Simulation summary

At the BLYP level, tetragonal In₂STe₂ in I4₁md (remark: doubtful: it includes the strain energy of another functional's geometry) shows a formation energy of -0.39 eV per atom.
According to HSE12, orthorhombic Ge₂SnTa in Pmc2₁ (remark: without LO-TO splitting) has a highest zone-center phonon frequency of 257 cm⁻¹.
At the r2SCAN level, AgCNS in R3m (+0.5% uniaxial strain along [1-100]) shows a lowest optical phonon at the zone centre (negative if imaginary) of 51.21 cm⁻¹, a mean electronic relative permittivity of 3.357 and a long-wavelength refractive index (mean over directions) of 1.832.
At the HSE06 level, tetragonal IrRu₂Sc₃ in P4/mmm shows a volume of 16.2 Å³ per atom.
At the HSE06 level, monoclinic Mg₂N₃Ta in C2/c shows a calculated band gap of 2.63 eV.
At the MS-PBEl level, trigonal Ag₂LaSn₂Sr in P3̄m1 shows a volume of 27.7 Å³ per atom.
According to HSE06, trigonal Bi₂Mn₂Sr in P3̄m1 (lattice fixed to that of CaMn₂Bi₂) (remark: without LO-TO splitting) has a highest zone-center phonon frequency of 176 cm⁻¹.
According to HSE06, cubic KNaRbSb in F4̄3m has a calculated band gap of 0.50 eV.
At the MACE-MPA-0 (machine-learned potential) level, monoclinic Cu₂SSe₃SnZn in Cm shows a highest zone-centre vibration of the computed cell of 272.5 cm⁻¹ and an energy of mixing from Cu2ZnSnS4 and Cu2ZnSnSe4 in the P-42m structure of 2.102 meV/atom.
According to r2SCAN, monoclinic Ba₃OSSe₃Si in Cm (remark: doubtful) has a mean electron effective mass of 0.80 electron masses.
According to PET-OMAD-S (machine-learned potential), AlGa3O6 in Cm has a volume of 10.3 Å³ per atom.
According to PBEsol+D3(BJ)+SOC, Cs2Li4PSb in Pmm2 has an elastic Debye temperature of 211.3 K.
At the HSE06 level, tetragonal O₄SnTi in I4̄m2 ((001)-plane biaxial strain: +4.5%, cell clamped out of plane) shows a calculated band gap of 3.67 eV.
At the PBEsol level, alpha-Sn in Fd3̄m shows a volume of 35.0 Å³ per atom. Experimentally, Sn (Fd-3m) has a volume of 34.19 Å³/atom (diffraction).
According to r2SCAN, cubic AlC₄CuN₄ in P4̄3m has a calculated band gap of 3.20 eV.
According to SevenNet-l3i5 (machine-learned potential), Ca2PdN2 in I4/mmm has a volume of 16.2 Å³ per atom.
At the PBEsol level, cubic RhSbV in F4̄3m (under an applied pressure of 2.5 GPa) (remark: without LO-TO splitting) shows a highest zone-center phonon frequency of 234 cm⁻¹.
According to PET-OMAD-S (machine-learned potential), orthorhombic MoRu₂Ta₄W in Amm2 has a shear modulus (Hill average) of 102.7 GPa, a Young's modulus (Hill average) of 270.0 GPa, a Poisson's ratio (Hill average) of 0.315, a longitudinal speed of sound in a polycrystal of 4.919 km/s, a transverse speed of sound in a polycrystal of 2.557 km/s and an elastic Debye temperature of 338.5 K.
According to HSE06, OsGaAl in I4mm has a calculated smallest direct gap of 2.019 eV.
At the r2SCAN level, rhombohedral As₂Ga₄InN₃ in R3m shows a lowest optical phonon at the zone centre (negative if imaginary) of 41.64 cm⁻¹.
At the PBEsol level, CrB-type SiZr shows a formation energy of -1.03 eV per atom. In experiments on SiZr (phase not stated), the formation enthalpy is -155 kJ/mol (298 K).
At the r²SCAN+D3(BJ) level, hexagonal GaKSn in P6₃/mmc shows a calculated band gap of 0.32 eV.
According to AM05, monoclinic CoCu₂Ni₃ in P2/m has a net magnetic moment of 0.50 μB per atom.
According to r²SCAN50, cubic AlIrLiTa in F4̄3m has a calculated band gap of 3.21 eV.
At the r²SCAN+rVV10 level, orthorhombic BaPt₂Y in Amm2 shows a density of states within about 0.2 eV of the Fermi level of 0.453 states/eV per atom and a mean Fermi velocity of 4.934 10⁵ m/s.
At the rev-vdW-DF2 level, orthorhombic AsPRu in Pmn2₁ (biaxially strained by +3% in the (001) plane) shows a calculated band gap of 0.33 eV. Experiment gives unstrained AsPRu (phase not stated) an optical gap of 0.8 eV (298 K, approximate, sintered powder, diffuse reflectance).
At the PBEsol level, tetragonal GeK₂MoN₄ in I4̄ shows an elastic constant C13 of 51.79 GPa, an elastic constant C33 of 81.22 GPa, an elastic constant C44 of 24.97 GPa, a Poisson's ratio (Hill average) of 0.316, a longitudinal speed of sound in a polycrystal of 5.239 km/s and a transverse speed of sound in a polycrystal of 2.719 km/s.
At the SOGGA11 level, Na3Cu2AuC6 in C2/m (remark: doubtful) shows a hole mass (harmonic mean over directions) of 2.891 m_e.
At the PBEsol level, Pb3CdSe4 in C2/m shows a transverse speed of sound in a polycrystal of 1.710 km/s and an elastic Debye temperature of 190.3 K.
According to HSE06, rhombohedral F₆NiPt in R3̄ (biaxially strained by +1.5% in the (101̄0) plane) has a largest spin moment on one atom of 1.806 μB, an energy relative to the unstrained cell of 1.599 meV/atom and a mean in-plane stress, positive in tension of 1.349 GPa.
At the PBEsol level, rhombohedral Al₂In₂P₃Sb in R3m (biaxially strained by -1% in the (112̄0) plane) shows a lowest optical phonon at the zone centre (negative if imaginary) of 38.97 cm⁻¹.
According to PBEsol, Au2Cu2SnSb in I4mm (+2% biaxial strain in the (001) plane) has a density of states within about 0.2 eV of the Fermi level of 0.291 states/eV per atom and a mean in-plane stress, positive in tension of 1.620 GPa.